Computed values

formula & space group & case & functional & volume [Å³ per atom] & experimental value \\
\hline
VP2 & C2/m & - & DFT (PBE) & 13.8 & - \\
orthorhombic TaS₂ & Pnnm, no. 58 & - & revPBE & 20.3 & TaS2 (Fmm2): volume = 35.06 Å³/atom (diffraction) \\
hexagonal MnNiP & P-62m, no. 189 & - & SevenNet-l3i5 (machine-learned potential) & 11.4 & - \\
hexagonal SiSn & P6₃mc, no. 186 & - & DFT (PBEsol) & 26.9 & - \\
monoclinic NbWAsP₃ & Cm, no. 8 & biaxial ε∥ = +2.4%, (001) plane & PET-OMAD-S (machine-learned potential) & 16.0 & - \\
monoclinic AlGa₂N₃ & Cc, no. 9 & uniaxial strain ε = -1.5% along [100] & PET-OMat-S (machine-learned potential) & 11.3 & - \\
Nb2W2As3P5 & Cm & -2% uniaxial strain along [010] & DFT (PBEsol) & 15.7 & - \\
LiNO3 & R-3c & - & DFT (PBE) & 10.1 & - \\